Simulation summary

- ordered Ge0.5Sn0.5O2 (Pmmm, No. 47): GGA-PBE calculated min. direct gap 0.453 eV
- ordered Ba0.5Sr0.5TiO3 (Fm-3m, No. 225), -1.6% uniaxial strain along [001]: GGA-PBE calculated min. direct gap 1.772 eV [experimental value: Ba0.5Sr0.5TiO3 (alloy, Pm-3m): smallest direct gap 3.96 eV (film, optical transmittance)]
- half-Heusler TaFeSb (F-43m), +1.5% uniaxial strain along [110]: GW (G0W0@PBE) calculated min. direct gap 0.977 eV
- Pb4HgSnSe6 (P-3m1, No. 164): GGA-PBE calculated min. direct gap 0.291 eV
- ordered In0.5Ga0.5Se (R3m, No. 160), +2% biaxial strain in the (0001) plane: r²SCAN+D3(BJ) calculated min. direct gap 0.350 eV
- CdCl2 (cadmium dichloride) (Ibam, No. 72): HSE06 calculated min. direct gap 4.483 eV [experimental value: CdCl2 (R-3m): band gap 6.4 eV (single crystal, near-normal-incidence reflectance)]
- ordered AlAs0.25P0.75 (P-43m, No. 215): GGA-PBE calculated min. direct gap 1.399 eV
- Zn6SSe3Te2 (P3m1), at 1.5 GPa: LDA (VWN) calculated min. direct gap 0.178 eV
- V2O5 (vanadia), 2D slab: HSEsol calculated min. direct gap 3.162 eV
- Li2SnN2 (P-3m1, No. 164), +1% uniaxial strain along [0001]: TPSS calculated min. direct gap 2.090 eV
- ordered Cd0.75Hg0.25S0.25Te0.75 (Pmm2, No. 25): B3LYP calculated min. direct gap 1.192 eV
- CuGaAsBr (I212121), +2.25% shear strain between [100] and [010]: rSCAN calculated min. direct gap 0.452 eV
- ordered W0.5Mo0.5STe (Cm, No. 8), +1.5% biaxial strain in the (100) plane: r²SCAN calculated min. direct gap 1.122 eV
- cubic tin(IV) oxide (Pa-3, No. 205): TASK calculated min. direct gap 1.981 eV [experimental value: SnO2 (rutile, P42/mnm): band gap 3.8 eV (powder, UV-vis-NIR diffuse reflectance)]
- ordered SrZr0.5Ti0.5O3 (P4mm, No. 99): GW (G0W0@PBE) calculated min. direct gap 4.026 eV
- cubic germanium(II) sulfide (Fm-3m, No. 225): GW (G0W0@PBE) (remark: doubtful: the gap is so narrow that the bands may be crossed or inverted) calculated min. direct gap 0.100 eV [experimental value: GeS (Pnma): smallest direct gap 1.6 eV (single crystal, room-temperature absorption)]
- ordered Hf0.25Zr0.5Ti0.25O2 (P-4m2, No. 115), at 4 GPa: GGA-PBE calculated min. direct gap 2.339 eV
- wurtzite zinc(II) sulfide (P6_3mc, No. 186), +3% uniaxial strain along [1-100], other dimensions held: GLLB-SC calculated min. direct gap 3.332 eV [experimental value: unstrained ZnS (2H, P63mc): band gap 3.91 eV (2 K, gap at Gamma)]
- wurtzite zinc telluride (P6_3mc, No. 186): PBE0@PBE calculated min. direct gap 2.609 eV [experimental value: ZnTe (P63mc): band gap 2.3 eV (nanostructure, micro-photoluminescence of single nanowires at room temperature)]
- GeHfO3 (Amm2, No. 38), on the lattice of GeTiO3: r²SCAN calculated min. direct gap 3.257 eV
- HfPtS4 (P2/m, No. 10), +1.2% biaxial strain in the (100) plane: HSE06 calculated min. direct gap 1.884 eV
- ScAlN2 (P3m1): HSE06 calculated min. direct gap 4.493 eV
- Cd4Hg2SSe5 (P3m1, No. 156), +0.8% biaxial strain in the (11-20) plane: HSE06+D3(BJ) calculated min. direct gap 0.655 eV
- ordered MoS1.5Se0.5 (Pmn2_1, No. 31), -1.5% biaxial strain in the (010) plane: optB88-vdW calculated min. direct gap 1.115 eV
- delafossite LuAgO2, +1.5% uniaxial strain along [11-20]: optB88-vdW calculated min. direct gap 2.676 eV
- alpha-SnS (Pnma), +1% uniaxial strain along [001]: HSE06 calculated min. direct gap 1.429 eV [experimental value: unstrained SnS (orthorhombic, Pnma): smallest direct gap 1.3 eV (approximate)]
- Ti2SnO6 (C222): LDA calculated min. direct gap 3.482 eV
- ZnSiN2 (zinc silicon nitride) (P3m1, No. 156), at 1.5 GPa: HSE06 calculated min. direct gap 1.891 eV
- layered LiCoO2 (R-3m), +1% biaxial strain in the (0001) plane: LDA calculated min. direct gap 0.844 eV
- CuGaBr4, sheet: HSE06 calculated min. direct gap 1.916 eV
- SSi3O8 (C2): HSE06@PBE calculated min. direct gap 6.324 eV
- ordered SnS1.25Se0.75 (Cm, No. 8): HSE06@PBE calculated min. direct gap 1.194 eV [experimental value: SnS1.25Se0.75 (alloy, P-3m1): optical gap 1.71 eV (300 K, piezoreflectance)]